crystal; symmetry; case; experiment; method; remark; result
strontium trisulfide (SrS3); Aea2, no. 41; -2.4% isotropic strain within the (001) plane; -; GLLB-SC; -; harmonic mean of the directional hole effective masses 0.907 m₀
CsRbNiH4; I-4m2, no. 119; -; -; B1WC; -; calculated smallest valence-to-conduction band gap at the same k-point 2.841 eV
GeTi4C4Sn; I-4, no. 82; -; -; revTPSS; doubtful: it includes the strain energy of another functional's geometry; heat of formation 0.12 eV per atom
RbBeP; P63/mmc, no. 194; -; -; PET-OMAD-S (machine-learned potential); -; "VRH shear modulus G 35.19 GPa; Hill-averaged Young's modulus 82.61 GPa; single-crystal elastic constant C11 120.3 GPa; single-crystal elastic constant C12 17.36 GPa; single-crystal elastic constant C13 9.72 GPa; single-crystal elastic constant C33 76.22 GPa"
C26H18Se2; P-1, no. 2; pressure: 2 GPa; C26H18Se2 (P-1) at ambient pressure: volume 11.06 Å³/atom (292 K, diffraction); HSE06+D3; -; average volume per atom 9.4 Å³/atom
La2NiHgO6; R-3; -; -; DFT (r2SCAN); -; "ρ 8.035 g/cm³; average nearest-neighbor distance ⟨d_NN⟩ 2.032 Å; unit-cell edge length a 5.855 Å; unit-cell parameter c 13.22 Å; average distance from the Hg site to its 6 nearest neighbors 2.303 Å"
Li3AsS3Te; R3m, no. 160; -; -; DFT (r2SCAN); -; harmonic mean of the directional hole effective masses 1.754 m₀
TiTaGe; I4/mmm, no. 139; -; -; SevenNet-0 (machine-learned potential); -; "VRH shear modulus G 46.62 GPa; Hill-averaged Young's modulus 127.6 GPa; single-crystal elastic constant C11 189.8 GPa; single-crystal elastic constant C12 144.1 GPa; single-crystal elastic constant C13 123.6 GPa; single-crystal elastic constant C33 314.5 GPa"
CuPt2IrAl4; Cmmm, no. 65; -; -; DFT (PBEsol); -; average DOS within approximately ±0.2 eV of the Fermi level 0.356 states/eV per atom
Ba2Au6Tl5In; Pm; -; -; hybrid DFT (HSE06); -; average DOS within approximately ±0.4 eV of the Fermi level 0.343 states/eV per atom
molybdenum diselenide (MoSe2); P42/mnm, no. 136; -; -; DFT (r2SCAN); -; average volume per atom 21.5 Å³/atom
LaIrPdSb2; P4/nmm, no. 129; -; -; SevenNet-0 (machine-learned potential); -; heat of formation -0.82 eV per atom